| Formula | Symmetry | Case | observed | Functional | Remark | Result |
|---|---|---|---|---|---|---|
| SrAlSi | Cmcm | - | - | GGA-PBEsol | - | atomic volume 23 Å3/atom |
| ordered Rh2Ga0.5Al0.5Sn | Pmmm | - | - | r2SCAN meta-GGA | - | near-Fermi-level density of states (DOS, window half-width ≈ 0.2 eV) 0.353 states/eV per atom; Hill-averaged shear modulus G_H 58.64 GPa; Young's modulus (Voigt–Reuss–Hill average) 159.1 GPa; Hill-averaged Poisson ratio 0.357; aggregate compressional wave velocity V_P 5.085 km/s; v_t (polycrystal) 2.401 km/s |
| Pt3GeSi2 | C222 | - | - | HSE06 hybrid DFT | doubtful | atomic volume 16 Å3/atom |
| ordered Al0.8Ga0.2 | I4/m | - | - | MACE-MPA-0 (machine-learned potential) | - | atomic volume 17 Å3/atom |
| In3Ga2Tl2P7 | R3m | - | - | MS1 | - | calculated bandgap energy 0.3 eV |
| B2 CoFe | - | -1% equibiaxial strain in (111) | - | PBEsol+DMFT | - | long-time d-shell moment in the paramagnet (maximum over sites) 2.373 μ_B; max. d-shell μ_inst 2.654 μ_B |
| CaSc2Rh3 | P4/mmm | - | - | GGA-PBEsol | - | B_0 116 GPa |
| SrLa2SnO6 | R-3 | - | - | r2SCAN+rVV10 | - | atomic volume 15 Å3/atom |
| Ti2Sn | P6_3/mmc | -1.5% equibiaxial strain in (0001) | - | PET-OMat-S (machine-learned potential) | without LO-TO splitting | maximum zone-center phonon frequency (no LO-TO splitting) 268 1/cm |
| TiS2 (titanium disulphide) | P6_3mc | +0.8% equibiaxial strain in (0001) | unstrained TiS2 (C2/m): volume 39.12 Å³/atom (diffraction) | rVV10 | - | atomic volume 20 Å3/atom |
| ordered Zr0.5Ti0.5As | P-3m1 | - | - | PET-OMat-S (machine-learned potential) | - | B_0 109 GPa |
| SO2 (sulfurous anhydride) | P2_12_12_1 | under 2 GPa | - | r2SCAN+D3(BJ) | - | calculated bandgap energy 2.6 eV |